Calculated properties

compound, space group, case, method, remark, result, measured
GaSe (gallium monoselenide), "P6₃/mmc, hexagonal", +1% equibiaxial strain in (112̄0), DFT-PBE, -, density of states within about 0.2 eV of the Fermi energy 0.304 states/eV per atom; elastic strain energy 1.460 meV/atom; average in-plane stress (σxx + σyy)/2 (tensile > 0) 1.213 GPa, -
SnSi11, Cm, +1.5% biaxial strain in the (001) plane, HSE06@PBE, "doubtful: the step to a band edge, which was taken from another method's bands, may not hold here", computed Eg^dir 0.881 eV, -
YSc₄GaN₆, "Cm, monoclinic", +0.5% equibiaxial strain in (100), DFT-r2SCAN, -, distance from nitrogen to the furthest atom in its first coordination sphere 2.591 Å; (100) out-of-plane strain -0.223 %, -
Sr₂PtTeO₆, "C2/m, monoclinic", -, SevenNet-l3i5 (machine-learned potential), -, enthalpy of formation -1.65 eV/atom, -
TiO2, Fd-3m, +1.2% biaxial strain in the (001) plane, GFN1-xTB (tight binding), -, elastic strain energy 1.073 meV/atom; average in-plane stress (σxx + σyy)/2 (tensile > 0) 0.676 GPa, -
AlN (aluminium nitride), "F4̄3m, cubic", "uniaxial strain ∥ [001]: +2%, transverse dimensions constant", DFT-r2SCAN, -, static εr 8.2, "AlN (F-43m): static permittivity 8.07 (film, from the ellipsometric dielectric function)"
InBi (indium monobismuthide), "P4/mmm, tetragonal", -, DFT (LDA), -, density of states within about 0.2 eV of the Fermi energy 0.519 states/eV per atom; average Fermi velocity 9.994 10⁵ m/s, -
SiGe, "Cm, monoclinic", -, GFN1-xTB (tight binding), -, V/N 23.1 Å³/atom, -
Ge₂SiC, "Cm, monoclinic", -, DFT-r2SCAN, -, unit-cell edge length a 11.65 Å; unit-cell edge length b 3.568 Å; unit-cell edge length c 6.268 Å; ρ 4.791 g/cm³; average nearest-neighbor distance 2.072 Å; angle between the a and c axes of the conventional cell 99.44 deg, -
W₂Se₃Te, "P3m1, trigonal", +1% equibiaxial strain in (0001), PBE0@PBE, -, computed Eg^dir 2.248 eV, -
TiTaRe₂, "Pmmm, orthorhombic", -, DFT-PBE, -, enthalpy of formation -0.26 eV/atom, -
MgAl₂O₄ (magnesium aluminium oxide), "R3m, rhombohedral", -1% equibiaxial strain in (0001), DFT-PBE, -, hole eff. mass (directional harmonic avg.) 1.655 m_0; elastic strain energy 2.787 meV/atom; average in-plane stress (σxx + σyy)/2 (tensile > 0) -4.362 GPa, -
Sn₃Ge₅, "P3m1, trigonal", "uniaxial strain ∥ [11̄00]: +2%, transverse dimensions constant", DFT-PBE, -, computed energy band gap 0.00 eV, -
Ti₃MoCo₈, "R3m, rhombohedral", -, SevenNet-l3i5 (machine-learned potential), -, elastic stiffness coefficient c44 71.38 GPa; Poisson's ratio (Hill) 0.335; polycrystalline P-wave velocity 6.261 km s⁻¹; transverse acoustic velocity vT in polycrystalline form 3.116 km s⁻¹; elastic Debye temperature θD 452.0 K, -
PtNi₃Si₄, "Pmc2₁, orthorhombic", -1.5% equibiaxial strain in (001), PET-MAD-S 1.6 (machine-learned potential), -, elastic strain energy 4.019 meV/atom; average in-plane stress (σxx + σyy)/2 (tensile > 0) -3.421 GPa, -
InSbSeTe₂, "R3m, rhombohedral", uniaxial [11̄00] strain of -1.5%, PBE+D3(BJ), -, unit-cell edge length a 4.142 Å; unit-cell edge length c 28.81 Å; ρ 6.582 g/cm³; average nearest-neighbor distance 2.883 Å; shortest In nearest-neighbour distance 2.735 Å; distance from indium to the furthest atom in its first coordination sphere 3.075 Å, -
VNbO4, Cmmm, "+3% biaxial strain in the (010) plane, other dimensions held", DFT-PBEsol, -, magnetization M 0.32 μB/atom, -
MoCoNi₂, "F4̄3m, cubic", -, DFT-PBEsol, -, V/N 11.5 Å³/atom, -
NaLiTaNbO₆, "R3, rhombohedral", -, HSE06@PBE, -, computed Eg^dir 6.206 eV, -
Ti2CoSi, F-43m, +1% biaxial strain in the (001) plane, DFT-r2SCAN, -, largest single-site spin moment (m_max) 1.414 μ_B, -
Mn₅Ge₃, "P6₃/mcm, hexagonal", -, DFT-PBE, -, ρ 7.455 g/cm³; average nearest-neighbor distance 2.466 Å; unit-cell edge length a 7.139 Å; unit-cell edge length c 4.972 Å; ⟨d⟩ from the Ge site to its 11 NNs 2.621 Å, "a = 7.184, c = 5.053 Å (hexagonal)"
HfTiSSe₃, "P3m1, trigonal", 3 GPa, rev-vdW-DF2, -, unit-cell edge length a 3.551 Å; unit-cell edge length c 11.50 Å; ρ 6.551 g/cm³; average nearest-neighbor distance 2.554 Å, -
HfNb₄C₂N₃, "R3m, rhombohedral", -0.8% equibiaxial strain in (0001), DFT-PBEsol, -, density of states within about 0.2 eV of the Fermi energy 0.316 states/eV per atom; elastic strain energy 2.368 meV/atom; average in-plane stress (σxx + σyy)/2 (tensile > 0) -4.341 GPa, -
MgLa₂GeO₆, "P4/mmm, tetragonal", -, HSE06@PBE, -, computed energy band gap 4.71 eV, -